As measured, Ga0.5In0.5As (alloy, F-43m) has a band gap of 0.72 eV (polycrystal, 300 K, direct, n = 5e16 to 2.5e18 cm-3, photoconductivity). We ran HSE06 hybrid DFT on a (112̄0)-oriented CuPt-ordered Ga₀.₅In₀.₅As surface [R3m] (6.2 Å thick layer) and found that its calculated band gap is 0.95 eV.
Measurements on bulk Al (Fm-3m) find a band gap of 0 eV (a metal, no gap). When the (0001) surface of dhcp Al [P63/mmc] (4.7 Å film) is calculated with r2SCAN meta-GGA, the calculated band gap is 0.00 eV.
When a (100)-oriented anti-Ruddlesden–Popper Ca₄As₂O surface [I4/mmm] (4.5 Å thick layer) is calculated with WC, the calculated band gap is 1.67 eV.
In experiments on bulk LaAgSb2 (P4/nmm), the band gap is 0 eV (a metal, no gap). When a (100)-oriented LaAgSb₂ surface [P4/nmm] (4.4 Å thick layer) is calculated with r2SCAN meta-GGA, the calculated band gap is 0.00 eV.
Measurements on AlAs (F-43m) find a band gap of 2.15 eV (zincblende, 298 K). We ran GW (G0W0@PBE) on zinc-blende aluminium arsenide [F4̄3m] and found that its calculated band gap is 1.94 eV.
We ran DFT (PBE) on the (100) surface of MgNi2P [Pnma] (9.6 Å film) and found that its calculated band gap is 0.00 eV.
We ran DFT-LDA on a 2D form of MoAsI [R3m] (3-layer) and found that its calculated band gap is 0.00 eV.
When the (010) surface of Cd2Zn2Se3Te [Cm] (10.5 Å film) is calculated with DFT (PBEsol), the calculated band gap is 1.40 eV.
When Ag₂Ti₃TeP₆O₂₄ [R3] is calculated with HSE06+D3(BJ), the calculated band gap is 3.42 eV.
Experimentally, AgRhO2 (R-3m) has a band gap of 1.7 eV (powder, diffuse reflectance). We ran PW91 on AgRhO₂ [P6₃/mmc] and found that its calculated band gap is 0.52 eV.
When ZrSn₃S₈ [P2/m] is calculated with PBE+D3(BJ), the calculated band gap is 0.46 eV.
When a (001) slab of MgCuAl₂ (≈14-Å-thick layer) is calculated with DFT-LDA, the calculated band gap is 0.00 eV.
We ran PBE0 on ordered Mg₀.₅Zn₀.₅Cl₂ [C2/m] and found that its calculated band gap is 6.66 eV.
Experimentally, bulk Ta2O5 (phase not stated) has a band gap of 4.0 eV (approximate). When the (010) surface plane of Ta₂O₅ (tantalum(V) oxide) [Pmmn] (19.5 Å thick layer) is calculated with HSE06@PBE, the calculated band gap is 2.91 eV.
When TiPdSi₂ [P2₁/m] is calculated with r²SCAN+rVV10, the calculated band gap is 0.00 eV.
As measured, bulk Ga2O3 (α, corundum, R-3c) has a band gap of 5.1 eV. We ran PBE+D3(BJ) on a (0001)-oriented α-gallia surface [R3̄c] (6.7 Å thick layer) and found that its calculated band gap is 3.14 eV.